{"formula": "silver thioarsenate (Ag3AsS4)", "sg": "Pmn21, no. 31", "measured": "volume 22.33 Å³/atom (diffraction)", "xc": "PBEsol", "mean atomic volume [Å3/atom]": 21.7}
{"formula": "SnCa6SiO2", "sg": "Fm-3m, no. 225", "xc": "PBEsol", "mean atomic volume [Å3/atom]": 21.1}
{"formula": "InCu4Ca", "sg": "F-43m, no. 216", "xc": "PET-OMat-S (machine-learned potential)", "mean atomic volume [Å3/atom]": 15.9}
{"formula": "In2AuCuPd6", "sg": "P-1, no. 2", "case": "biaxially strained by +0.8% in the (001) plane", "xc": "PBEsol", "mean atomic volume [Å3/atom]": 15.6}
{"formula": "W3RuN4", "sg": "Fmm2", "xc": "PBEsol", "mean atomic volume [Å3/atom]": 10.2}
{"formula": "BaSiP2O8", "sg": "C2/m, no. 12", "xc": "r2SCAN", "mean atomic volume [Å3/atom]": 12.5}
{"formula": "Pb5Cd3O8", "sg": "Cm, no. 8", "xc": "r2SCAN", "mean atomic volume [Å3/atom]": 17.8}
{"formula": "InGa3N2As2", "sg": "P3m1", "xc": "r2SCAN", "mean atomic volume [Å3/atom]": 17.9}
{"formula": "Al2Au5Y", "sg": "I4/mmm, no. 139", "xc": "PET-OMat-S (machine-learned potential)", "mean atomic volume [Å3/atom]": 18.4}
{"formula": "RuGe4", "sg": "P3121, no. 152", "xc": "SevenNet-0 (machine-learned potential)", "mean atomic volume [Å3/atom]": 17.7}
{"formula": "tantalum disulfide (TaS2)", "sg": "P42/mnm, no. 136", "measured": "TaS2 (Fmm2): volume 35.06 Å³/atom (diffraction)", "xc": "r2SCAN", "mean atomic volume [Å3/atom]": 20.1}
{"formula": "Ta8Ru", "sg": "I4/mmm", "case": "+1.5% biaxial strain in the (100) plane", "xc": "PBEsol", "mean atomic volume [Å3/atom]": 17.3}
{"formula": "CaBiSe2Br", "sg": "C2/m", "xc": "r2SCAN", "mean atomic volume [Å3/atom]": 30.7}
{"formula": "Cd2Zn2SSeTe2", "sg": "Amm2, no. 38", "xc": "MACE-MPA-0+D3(BJ) (machine-learned potential)", "mean atomic volume [Å3/atom]": 27.6}
{"formula": "Ga5P2AsSb2", "sg": "I-4m2, no. 119", "xc": "r2SCAN", "mean atomic volume [Å3/atom]": 24.0}
{"formula": "AlPtSr2", "sg": "R3m, no. 160", "case": "biaxially strained by +1.2% in the (0001) plane", "xc": "PET-OMat-S (machine-learned potential)", "mean atomic volume [Å3/atom]": 34.9}
{"formula": "PdAs2O6", "sg": "P-31m", "case": "-0.5% biaxial strain in the (10-10) plane", "xc": "PBEsol", "mean atomic volume [Å3/atom]": 10.6}
{"formula": "RhTi", "sg": "P4/mmm, no. 123", "case": "ε_[001] = -3%, uniaxial", "measured": "unstrained RhTi (P4/mmm): volume 14.60 Å³/atom (diffraction)", "xc": "PET-MAD-S 1.6 (machine-learned potential)", "mean atomic volume [Å3/atom]": 14.8}
{"formula": "Ni4SrBa3O8", "sg": "Imm2, no. 44", "case": "ε_[001] = +0.5%, uniaxial", "xc": "PET-OMat-S (machine-learned potential)", "mean atomic volume [Å3/atom]": 15.9}
{"formula": "Y2Ag2MgGa2", "sg": "P1", "case": "P1 order", "xc": "r2SCAN", "mean atomic volume [Å3/atom]": 21.0}
{"formula": "GaInPSb", "sg": "R3m, no. 160", "case": "ε_[11-20] = +1.5%, uniaxial", "xc": "SevenNet-l3i5+D3(BJ) (machine-learned potential)", "mean atomic volume [Å3/atom]": 27.2}
{"formula": "hexagonal molybdenum phosphide", "measured": "volume 14.35 Å³/atom (diffraction)", "xc": "r2SCAN", "mean atomic volume [Å3/atom]": 14.4}
{"formula": "zirconium monotelluride (ZrTe)", "sg": "I41md, no. 109", "measured": "ZrTe (P-6m2): volume 23.68 Å³/atom (diffraction)", "xc": "SCAN+rVV10", "mean atomic volume [Å3/atom]": 23.9}
{"formula": "In2Ag3", "sg": "P-3m1, no. 164", "xc": "PET-OMat-S (machine-learned potential)", "mean atomic volume [Å3/atom]": 21.9}